Simulation summary

Calculations on TiIrSi2 (Pmn21) with PET-OMat-S (machine-learned potential) (remark: without LO-TO splitting) yield a highest zone-center phonon frequency of 387 cm-1. With EAM (force field), we obtain for Co2PdPt (Pmmm, #47) (remark: without LO-TO splitting) a highest zone-center phonon frequency of 256 cm-1. Calculations on In2PSb (R3m, #160) with PET-MAD-S 1.6 (machine-learned potential) (remark: without LO-TO splitting) yield a highest zone-center phonon frequency of 297 cm-1. With GGA-PBEsol, we obtain for MoNbSi8W2 (Cmmm, #65) (remark: without LO-TO splitting) a highest zone-center phonon frequency of 423 cm-1. With PET-MAD-S 1.6 (machine-learned potential), we obtain for NTiZr (Pmn21, #31) (remark: without LO-TO splitting) a highest zone-center phonon frequency of 574 cm-1. Calculations on GeMoSi (I4mm, #107) with GGA-PBEsol (remark: without LO-TO splitting) yield a highest zone-center phonon frequency of 365 cm-1. With GGA-PBE, we obtain for Sc2In2AlN5 (Imm2) (remark: without LO-TO splitting) a highest zone-center phonon frequency of 635 cm-1. With PET-OMat-S+D3(BJ) (machine-learned potential), we obtain for As3K5Sr2 (I4/mmm, #139) (remark: without LO-TO splitting) a highest zone-center phonon frequency of 156 cm-1. With DFT-LDA, we obtain for BiSSbTe2 (R3m, #160) (remark: without LO-TO splitting) a highest zone-center phonon frequency of 204 cm-1. Calculations on HfNi2Sn2Zr (R3m, #160) with PET-OMat-S+D3(BJ) (machine-learned potential) (remark: without LO-TO splitting) yield a highest zone-center phonon frequency of 236 cm-1. With SevenNet-0 (machine-learned potential), we obtain for Al3AsP2 (Imm2, #44) (remark: without LO-TO splitting) a highest zone-center phonon frequency of 401 cm-1. With GGA-PBE, we obtain for As2AuCo (P-3m1, #164) (remark: without LO-TO splitting) a highest zone-center phonon frequency of 212 cm-1. With MACE-MPA-0 (machine-learned potential), we obtain for C2NbTa (P4/mmm, #123) (remark: without LO-TO splitting) a highest zone-center phonon frequency of 538 cm-1. Calculations on P2TaV (Imm2, #44) with GGA-PBEsol (remark: without LO-TO splitting) yield a highest zone-center phonon frequency of 408 cm-1. Calculations on Ag2W3 (Fmmm, #69) with MACE-MPA-0 (machine-learned potential) (remark: without LO-TO splitting) yield a highest zone-center phonon frequency of 147 cm-1. Calculations on MgSn3O4 (Pmm2) with SevenNet-l3i5+D3(BJ) (machine-learned potential) (remark: without LO-TO splitting) yield a highest zone-center phonon frequency of 554 cm-1. With EAM (force field), we obtain for FePtPd2Ni2 (C2) (remark: without LO-TO splitting) a highest zone-center phonon frequency of 262 cm-1. With GGA-PBEsol, we obtain for GeNiPdSi (Pmm2, #25) (remark: without LO-TO splitting) a highest zone-center phonon frequency of 297 cm-1. With MACE-MPA-0 (machine-learned potential), we obtain for Co2Cu3 (Immm, #71) (remark: without LO-TO splitting) a highest zone-center phonon frequency of 231 cm-1. Calculations on AsK4PZn (R3m, #160) with MACE-MPA-0 (machine-learned potential) (remark: without LO-TO splitting) yield a highest zone-center phonon frequency of 381 cm-1. Calculations on GaInS3 (R32, #155) with GGA-PBE (remark: without LO-TO splitting) yield a highest zone-center phonon frequency of 332 cm-1. With PET-OMAD-S (machine-learned potential), we obtain for C2GeSi3 (Imm2, #44) (remark: without LO-TO splitting) a highest zone-center phonon frequency of 753 cm-1. With MACE-MPA-0 (machine-learned potential), we obtain for MnPdTe2 (P-3m1, #164) (remark: without LO-TO splitting) a highest zone-center phonon frequency of 127 cm-1. Calculations on Fe2GeSi (P21, #4) with SevenNet-0 (machine-learned potential) (remark: without LO-TO splitting) yield a highest zone-center phonon frequency of 372 cm-1. With PET-OMAD-S (machine-learned potential), we obtain for CuSnP2 (I-42d) (remark: without LO-TO splitting) a highest zone-center phonon frequency of 336 cm-1. With GGA-PBEsol, we obtain for As2In3P (I-4m2, #119) (remark: without LO-TO splitting) a highest zone-center phonon frequency of 296 cm-1. Calculations on In5P2As3 (R3m) with GGA-PBE (remark: without LO-TO splitting) yield a highest zone-center phonon frequency of 306 cm-1. With GGA-PBE, we obtain for CuP2Sc (P4/nmm, #129) (remark: without LO-TO splitting) a highest zone-center phonon frequency of 317 cm-1. Calculations on AuIn4Pt (R-3m, #166) with MACE-MPA-0 (machine-learned potential) (remark: without LO-TO splitting) yield a highest zone-center phonon frequency of 132 cm-1. Calculations on BiSbSe2Te (R3m, #160) with PBE+D3(BJ) (remark: without LO-TO splitting) yield a highest zone-center phonon frequency of 181 cm-1. In experiments on it, the highest zone-centre phonon is 186.6 cm⁻¹ (5 K, polarised Raman scattering). Calculations on ScBiSb2Te6 (Pm) with PET-OMAD-S+D3(BJ) (machine-learned potential) (remark: without LO-TO splitting) yield a highest zone-center phonon frequency of 226 cm-1. With GGA-PBEsol, we obtain for Pd5PtSi3 (Amm2, #38) (remark: without LO-TO splitting) a highest zone-center phonon frequency of 377 cm-1.